DFT results

r2SCAN meta-GGA run on Rb2NaCuF6 [Fm-3m] finished: density = 4.23 g/cc, cohesion energy = 3.77 eV atom⁻¹
r2SCAN meta-GGA run on Re3Fe [P63/mmc] finished: heat of formation = 0.07 eV atom⁻¹
HSE06 hybrid DFT run on BeYO₂F [Cmcm, #63] finished: calculated lowest direct bandgap = 6.94 eV
r2SCAN meta-GGA run on Co₂TaPH [Cmcm, #63] finished: magnetization M = 0.00 μ_B/atom
r2SCANh run on YLiK₂P₂ [P4̄m2, #115] finished: magnetization M = 0.00 μ_B/atom
DFT (PBE) run on Ni₅Y [P6/mmm, #191] finished: largest atomic magnetic moment = 0.39 Bohr magnetons, saturation magnetization = 0.22 T, spin polarization ratio at the Fermi energy (absolute value) = 43 %, energy change from FM to the most stable non-FM ordering = 7 meV per magnetic atom
r2SCAN0 run on LiCsSO₄ [Pna2₁, #33] finished: heat of formation = -2.10 eV atom⁻¹
HSE06 hybrid DFT run on Mg₅I₂O₁₂ [R3̄, #148] finished: calculated VBM–CBM gap = 4.03 eV
DFT (PBE) run on Cs₃TeI [Pnma, #62] finished: heat of formation = -1.22 eV atom⁻¹
r2SCAN meta-GGA run on Cu₂ZrMg [P4/mmm, #123], spin-paired calculation finished: volume per atom = 16.4 Å³/atom
DFT (PBE) run on CuAg₂F₄ [P2₁/c, #14] finished: volume per atom = 14.8 Å³/atom
DD-r2SCANH with spin-orbit coupling run on ordered Cs₀.₅Li₀.₅Br [P4/nmm, #129] finished: difference between the lowest direct and fundamental band gaps (E_dir − Eg) in DD-r2SCANH = 0.16 eV
r2SCAN+rVV10 run on OsCrBr₈ [C2, #5] finished: density = 5.27 g/cc, cohesion energy = 2.93 eV atom⁻¹
r2SCAN meta-GGA run on α-PbF2 [Pnma] finished: density = 8.50 g/cc, cohesion energy = 4.08 eV atom⁻¹; vs experiment: density 8240 kg/m³ (orthorhombic, 298 K), cohesive energy 244.2 kcal/mol (PbCl2 type)
r2SCAN meta-GGA run on Al₃Th [Pm3̄m, #221] finished: magnetization M = 0.00 μ_B/atom
r2SCAN meta-GGA run on hexagonal GdSi₂ finished: shear modulus of elasticity = 39 GPa, Young modulus = 102 GPa
r2SCAN meta-GGA run on Al₃Ni₄Si₂ [R3̄m, #166] finished: density = 5.59 g/cc, cohesion energy = 4.86 eV atom⁻¹, electronic density of states at the Fermi level N(EF) = 0.289 per eV per atom
r2SCAN meta-GGA run on ZnCuCsP₄ [I4̄m2, #119], spin-paired calculation finished: heat of formation = -0.32 eV atom⁻¹
r2SCAN meta-GGA run on AgNO₃ [Pnma, #62] finished: density = 4.37 g/cc, energy above the lowest-energy combination of other phases = 38 meV atom⁻¹, cohesion energy = 3.50 eV atom⁻¹; vs experiment: AgNO3 (orthorhombic, Pbca): density 4352 kg/m³ (293 K)
G0W0 with the Bethe-Salpeter equation (from r2SCAN) run on Ba2CdB6O12 [R-3] (remark: estimated for the indirect exciton, with the direct one at 6.93 eV) finished: calculated optical bandgap at the G0W0/BSE level = 6.39 eV; vs experiment: band gap 4.59 eV (powder, UV-vis-NIR diffuse reflectance)
r2SCAN meta-GGA run on LiGaSi2N4 [I-4] finished: density = 3.99 g/cc, energy above the lowest-energy combination of other phases = 26 meV atom⁻¹, cohesion energy = 5.24 eV atom⁻¹
DFT (PBE) run on Cu₂BaS₂ [Pnma, #62] finished: heat of formation = -0.96 eV atom⁻¹
r2SCAN meta-GGA run on Cu7O8 [Immm] finished: volume per atom = 12.2 Å³/atom
r2SCAN meta-GGA run on Ir₄Mg₅Tm [P4/m, #83] finished: density = 10.69 g/cc, electronic density of states at the Fermi level N(EF) = 0.309 per eV per atom
DFT (PBE) run on Li₃Si [P4₂/mnm, #136] finished: magnetization M = 0.00 μ_B/atom
r2SCAN meta-GGA run on ordered In₀.₅Al₁.₅O₃ [P2₁/m, #11] finished: density = 4.60 g/cc, energy above the lowest-energy combination of other phases = 55 meV atom⁻¹, cohesion energy = 5.91 eV atom⁻¹
HSE06 hybrid DFT run on AlAc₂YO₆ [R3̄, #148] finished: volume per atom = 13.5 Å³/atom
r2SCAN meta-GGA run on MnBa₂As₂ [Ibam, #72] finished: magnetization M = 0.00 μ_B/atom
r2SCAN meta-GGA run on CoReTaGe [F4̄3m, #216], spin-paired calculation finished: volume per atom = 14.2 Å³/atom
r2SCAN+rVV10 run on VMg₂BiO₆ [Cmcm, #63] finished: density = 5.14 g/cc, energy above the lowest-energy combination of other phases = 8 meV atom⁻¹, cohesion energy = 5.34 eV atom⁻¹; vs experiment: density 5.093 g/cm³ (single crystal, calculated from X-ray cell, single-crystal X-ray diffraction)
a study of an altermagnet's splitting in HSE06 (with r2SCAN+U+rVV10's k-mesh correction) run on VTcBr6 [P42/m] (remark: from a coarse k-mesh) finished: average altermagnetic splitting ⟨ΔE⟩ from HSE06 = 0.196 eV
r2SCAN meta-GGA run on HfO₂ [Pmn2₁, #31] finished: magnetization M = 0.00 μ_B/atom